DFT results

We ran DFT (r2SCAN) on Ga$_{4}$As$_{2}$O$_{9}$ (010) (space group Pmc2$_{1}$, orthorhombic) and found that its ionization potential is 6.7 eV.
We ran DFT (r2SCAN) on HP-Bi$_{2}$O$_{3}$ (10$\bar{1}$0) and found that its ionization potential is 5.6 eV.
We ran r2SCAN+rVV10 on the (111) surface of Na6Bi2O (space group C2/c) and found that its ionization potential is 2.7 eV.
We ran r2SCAN+rVV10 on Ca$_{2}$Pb$_{2}$MgSnTe$_{6}$ (131) (space group C2/m, monoclinic) and found that its ionization potential is 4.6 eV.
When Mg$_{2}$PtTi$_{2}$O$_{8}$ (100) (space group C2/m, monoclinic) is calculated with DFT (r2SCAN), the ionization potential is 5.3 eV.
We ran DFT (r2SCAN) on In$_{2}$Ge$_{2}$O$_{7}$ (211) (space group Fd$\bar{3}$m, cubic) and found that its ionization potential is 6.1 eV.
We ran r2SCAN+U+rVV10 on α-CuV$_{2}$O$_{6}$ (011) and found that its ionization potential is 8.3 eV.
We ran DFT (r2SCAN) on Sr$_{10}$As$_{2}$Se$_{7}$ (31$\bar{5}$) (space group C2/m, monoclinic) and found that its ionization potential is 3.1 eV.
We ran DFT (r2SCAN) on Sr$_{2}$CaMg$_{4}$Be$_{2}$N$_{6}$ (010) (space group Cm, monoclinic) and found that its ionization potential is 3.6 eV.
We ran r2SCAN+U+rVV10 on LaCu$_{2}$O$_{4}$ (111) (space group C2/c, monoclinic) and found that its ionization potential is 5.1 eV.
We ran DFT (r2SCAN) on SnGe$_{15}$Si$_{8}$ (001) (space group P$\bar{4}$2m, tetragonal) and found that its ionization potential is 4.9 eV.
When Cu(NO$_{3}$)$_{2}$ (02$\bar{2}$1) (space group R$\bar{3}$, rhombohedral) is calculated with r2SCAN+U+rVV10, the ionization potential is 7.8 eV.
We ran DFT (r2SCAN) on AgZn$_{2}$GaTe$_{4}$ (102) (space group I$\bar{4}$2m, tetragonal) and found that its ionization potential is 5.3 eV.
We ran DFT (r2SCAN) on Mg$_{2}$ZnO$_{3}$ (110) (space group I4/mmm, tetragonal) and found that its ionization potential is 5.0 eV.
When NaGaOS (010) (space group Cmc2$_{1}$, orthorhombic) is calculated with r2SCAN+rVV10, the ionization potential is 5.9 eV.
We ran DFT (r2SCAN) on the (100) surface of ZnSc2Se4 (space group Fd-3m) and found that its ionization potential is 5.8 eV.
When RbTiO$_{3}$ (001) (space group C2/m, monoclinic) is calculated with DFT (r2SCAN), the ionization potential is 4.3 eV.
When Cs$_{2}$C$_{2}$O$_{4}$ (111) (space group Pbam, orthorhombic) is calculated with r2SCAN+rVV10, the ionization potential is 4.7 eV.
We ran r2SCAN+rVV10 on the (10-10) surface of LiMgSb (space group P63mc) and found that its ionization potential is 4.1 eV.
We ran DFT (r2SCAN) on CaCdO$_{2}$ (100) (space group I4$_{1}$/amd, tetragonal) and found that its ionization potential is 4.6 eV.
We ran DFT (r2SCAN) on Na$_{3}$BiO$_{3}$ (100) (space group I$\bar{4}$3m, cubic) and found that its ionization potential is 4.5 eV.
When δ′-SrSiO$_{3}$ (001) (space group P2$_{1}$/c, monoclinic) is calculated with DFT (r2SCAN), the ionization potential is 6.2 eV.
We ran DFT (r2SCAN) on α-PbO2-type SnO$_{2}$ (110) and found that its ionization potential is 7.5 eV. In experiments on SnO2 (rutile, P42/mnm), the ionisation energy is 8.5 eV.
When BeGeP$_{2}$ (120) (space group Pna2$_{1}$, orthorhombic) is calculated with DFT (r2SCAN), the ionization potential is 5.3 eV.